Computed values

| formula | symmetry | system | method | result | observed |
|---|---|---|---|---|---|
| Al3P2N | I-4m2 | - | HSE06 | theoretical direct gap Eg,dir 1.690 eV | - |
| YFI2 | P63/mmc | - | r²SCAN+D3(BJ) | theoretical direct gap Eg,dir 2.997 eV | - |
| ordered Sn0.25Ge0.75O | Pm | - | GW (G0W0@PBEsol) | theoretical direct gap Eg,dir 2.297 eV | - |
| ThCdNAs | R-3m | uniaxial [11-20] strain of +0.75% | HSE06 | theoretical direct gap Eg,dir 1.223 eV; energy difference ΔE with respect to the unstrained lattice 0.467 meV/atom; σ_uniaxial (tensile > 0) 0.948 GPa | - |
| PdTeO3 | P2_1/m | - | DD-r²SCANH | theoretical direct gap Eg,dir 2.676 eV | - |
| antifluorite magnesium silicide | - | - | HSE06 | theoretical direct gap Eg,dir 2.580 eV | smallest direct gap = 2.17 eV (roughly, at 77 K, by reflectivity) |
| RaIn2H6 | R3m | - | DD-RSH-CAM | theoretical direct gap Eg,dir 3.708 eV | - |
| LiSbTe2 | R-3m | - | evGW0@PBEsol | theoretical direct gap Eg,dir 1.212 eV | - |
| TaGaOCl4 | C2 | - | r²SCAN+rVV10 | theoretical direct gap Eg,dir 2.506 eV | - |
| ordered Mg0.8Cd0.2O | I4/m | keeping the Mg4ZnO5 lattice | HSE06 | theoretical direct gap Eg,dir 5.632 eV | - |
| Sc3AlN4 | I4/mmm | -0.5% biaxial strain in the (001) plane | vdW-DF-cx | theoretical direct gap Eg,dir 0.312 eV | - |
| ordered BeS0.5Te0.5 | I-42d | ε_biax = +1.2% in the (001) plane | HSE06 | theoretical direct gap Eg,dir 2.864 eV | - |
| GeSbSe3 | R-3 | keeping the SiSbSe3 lattice | HISS+SOC | theoretical direct gap Eg,dir 0.480 eV | - |
| KLi2PS4 | I-42m | - | DD-RSH-CAM | theoretical direct gap Eg,dir 4.643 eV | - |
| ordered In0.6Al0.4P0.6As0.4 | R3m | under 1.5 GPa | PBE0 | theoretical direct gap Eg,dir 2.225 eV | - |
| SrLaNaSSe2 | Cmcm | keeping the SrLaAgSSe2 lattice | HISS+SOC | theoretical direct gap Eg,dir 3.111 eV | - |
| LiYSe2 | P3m1 | - | DD-r²SCANH | theoretical direct gap Eg,dir 4.262 eV | - |
| RbPtO6Cl | P312 | uniaxial [0001] strain of -1% | r²SCAN+rVV10 | theoretical direct gap Eg,dir 2.310 eV | - |
| AgAlO2 | Pna21 | - | DD-RSH-CAM | theoretical direct gap Eg,dir 4.285 eV | - |
| chalcopyrite silver aluminium sulfide | I-42d | - | MGGAC | theoretical direct gap Eg,dir 3.012 eV | band gap = 3.13 eV (chalcopyrite) |
| Zr4Pt3NiGe4 | R3m | keeping the Ti4Pt3NiGe4 lattice | r²SCAN | theoretical direct gap Eg,dir 1.499 eV | - |
| MgGeP2O8 | C2/m | - | HSE06 | theoretical direct gap Eg,dir 5.647 eV | - |
| ordered Mg0.5Zn0.5S0.75Te0.25 | P3m1 | - | r²SCAN0 | theoretical direct gap Eg,dir 2.086 eV | - |
| Bi3InS6 | R3m | - | DD-RSH-CAM+SOC | theoretical direct gap Eg,dir 0.869 eV | - |
| Ag2GaScS4 | I-4 | on the lattice of Ag2GaAlS4 | HSE06 | theoretical direct gap Eg,dir 3.171 eV | - |
| ordered Hg0.4Zn0.6S0.4Te0.6 | R3m | strained +1.5% in shear between [1-100] and [11-20] | B3LYP+SOC | theoretical direct gap Eg,dir 0.305 eV; energy difference ΔE with respect to the unstrained lattice 0.341 meV/atom; shear component of the stress tensor 0.314 GPa | - |
| rutile titania | - | strained +3.6% in shear between [110] and [001] | HSE06 | theoretical direct gap Eg,dir 3.381 eV | unstrained TiO2 (rutile, P42/mnm): smallest direct gap = 3.2 eV |
| NaSrGaF6 | P312 | - | DD-r²SCANH | theoretical direct gap Eg,dir 12.67 eV | - |
| YAgF4 | P4/mmm | on the lattice of LaAgF4 | PBE0-1/3 | theoretical direct gap Eg,dir 6.435 eV; median optical transition energy 14.95 eV | - |
| Li2HgBr4 | I-42m | at 0.5 GPa | HSE06 | theoretical direct gap Eg,dir 3.416 eV | - |
| cyclohexasulfur (sulphur) | - | under 2 GPa | r²SCAN+D3(BJ) | theoretical direct gap Eg,dir 2.065 eV | - |
| SrSiN2 | I-42d | - | MS0 | theoretical direct gap Eg,dir 4.045 eV | SrSiN2 (P21/c): optical gap = 4.2 eV (roughly, at an unstated temperature) |